First-principles data

[the RPA on formation and cohesion (on r2SCAN's orbitals)] Ni5Si3 in P63/mcm: cohesive energy by the RPA = 4.71 eV per atom, formation energy by the RPA = -0.371 eV per atom
[the RPA on formation and cohesion (on r2SCAN's orbitals)] ilmenite-type zinc metagermanate in R-3: cohesive energy by the RPA = 4.31 eV per atom, formation energy by the RPA = -1.84 eV per atom
[the RPA on formation and cohesion (on r2SCAN's orbitals)] Cu2BeSnS4 in I-42m: cohesive energy by the RPA = 3.65 eV per atom
[the RPA on formation and cohesion (on r2SCAN's orbitals)] SnGaCuS4 in I-4: cohesive energy by the RPA = 3.51 eV per atom
[the RPA on formation and cohesion (on r2SCAN's orbitals)] Mn2NbS6 in C2/m: cohesive energy by the RPA = 3.93 eV per atom
[the RPA on formation and cohesion (on r2SCAN's orbitals)] AlSiP in R3m: cohesive energy by the RPA = 4.16 eV per atom, formation energy by the RPA = -0.48 eV per atom
[the RPA on formation and cohesion (on r2SCAN's orbitals)] AlWCo2 in Fm-3m: cohesive energy by the RPA = 5.10 eV per atom
[the RPA on formation and cohesion (on r2SCAN's orbitals)] orthorhombic barium bromide in Pnma: cohesive energy by the RPA = 3.95 eV per atom, formation energy by the RPA = -2.57 eV per atom [observed: cohesive energy = 3.97 eV per atom, formation enthalpy = -755 kJ/mol (298 K)]
[the RPA on formation and cohesion (on r2SCAN's orbitals)] Rh4SrSi3 in P4/mmm: cohesive energy by the RPA = 5.47 eV per atom, formation energy by the RPA = -0.779 eV per atom
[the RPA on formation and cohesion (on r2SCAN's orbitals)] ZnCu3Mg2 in P63/mmc: cohesive energy by the RPA = 2.43 eV per atom, formation energy by the RPA = -0.16 eV per atom
[the RPA on formation and cohesion (on r2SCAN's orbitals)] CuNi4Sc in F-43m: cohesive energy by the RPA = 4.34 eV per atom, formation energy by the RPA = -0.308 eV per atom
[the RPA on formation and cohesion (on r2SCAN's orbitals)] C2SF6 in P21/m: cohesive energy by the RPA = 3.35 eV per atom, formation energy by the RPA = -0.99 eV per atom
[the RPA on formation and cohesion (on r2SCAN's orbitals)] Li6Pd2Si in R-3m: cohesive energy by the RPA = 2.61 eV per atom, formation energy by the RPA = -0.36 eV per atom
[the RPA on formation and cohesion (on r2SCAN's orbitals)] Fe4HfAs2 in P42/mnm: cohesive energy by the RPA = 4.44 eV per atom
[the RPA on formation and cohesion (on r2SCAN's orbitals)] ditantalum silicide in I4/mcm: cohesive energy by the RPA = 7.42 eV per atom, formation energy by the RPA = -0.549 eV per atom [observed: formation enthalpy = -125.6 kJ/mol (298 K)]
[the RPA on formation and cohesion (on r2SCAN's orbitals)] D022 Ni3Ta in I4/mmm: cohesive energy by the RPA = 5.52 eV per atom, formation energy by the RPA = -0.308 eV per atom
[the RPA on formation and cohesion (on r2SCAN's orbitals)] delafossite RhPdO2: cohesive energy by the RPA = 4.21 eV per atom, formation energy by the RPA = -0.67 eV per atom
[the RPA on formation and cohesion (on r2SCAN's orbitals)] Nb2GaC MAX phase in P63/mmc: cohesive energy by the RPA = 6.56 eV per atom, formation energy by the RPA = -0.626 eV per atom
[the RPA on formation and cohesion (on r2SCAN's orbitals)] GaCoFe2 in F-43m: cohesive energy by the RPA = 4.05 eV per atom
[the RPA on formation and cohesion (on r2SCAN's orbitals)] SrLiN in P42/mmc: cohesive energy by the RPA = 3.17 eV per atom, formation energy by the RPA = -0.59 eV per atom
[the RPA on formation and cohesion (on r2SCAN's orbitals)] Ba2OI2 in Ibam: cohesive energy by the RPA = 4.17 eV per atom, formation energy by the RPA = -2.49 eV per atom
[the RPA on formation and cohesion (on r2SCAN's orbitals)] CoHfAs in Pnma: cohesive energy by the RPA = 5.28 eV per atom
[the RPA on formation and cohesion (on r2SCAN's orbitals)] Nb2MgB6 in P6/mmm: cohesive energy by the RPA = 6.01 eV per atom, formation energy by the RPA = -0.579 eV per atom
[the RPA on formation and cohesion (on r2SCAN's orbitals)] Ca4P2O in I4/mmm: cohesive energy by the RPA = 4.04 eV per atom, formation energy by the RPA = -1.85 eV per atom
[the RPA on formation and cohesion (on r2SCAN's orbitals)] Al3ZnHf2 in R-3m: cohesive energy by the RPA = 4.32 eV per atom, formation energy by the RPA = -0.41 eV per atom
[the RPA on formation and cohesion (on r2SCAN's orbitals)] delafossite copper aluminum oxide in R-3m: cohesive energy by the RPA = 5.22 eV per atom, formation energy by the RPA = -2.37 eV per atom
[the RPA on formation and cohesion (on r2SCAN's orbitals)] benitoite-type BaSi4O9: cohesive energy by the RPA = 6.13 eV per atom, formation energy by the RPA = -3.14 eV per atom
[the RPA on formation and cohesion (on r2SCAN's orbitals)] AlIr3Mn2 in Cmmm: cohesive energy by the RPA = 5.56 eV per atom
[the RPA on formation and cohesion (on r2SCAN's orbitals)] Sc4FeAl3 in P4/mmm: cohesive energy by the RPA = 4.06 eV per atom, formation energy by the RPA = -0.36 eV per atom
[the RPA on formation and cohesion (on r2SCAN's orbitals)] rock-salt SrO in Fm-3m: cohesive energy by the RPA = 5.03 eV per atom, formation energy by the RPA = -3.03 eV per atom [observed: cohesive energy = 5.18 eV per atom (with the zero-point motion left in, extrapolated to 0 K, from enthalpies of formation and atomisation), formation enthalpy = -592 kJ/mol (298 K, Kubaschewski thermochemical tables)]
[the RPA on formation and cohesion (on r2SCAN's orbitals)] BeLiAs in P4/nmm: cohesive energy by the RPA = 3.07 eV per atom, formation energy by the RPA = -0.59 eV per atom
[the RPA on formation and cohesion (on r2SCAN's orbitals)] InBiS2 in Cmcm: cohesive energy by the RPA = 2.99 eV per atom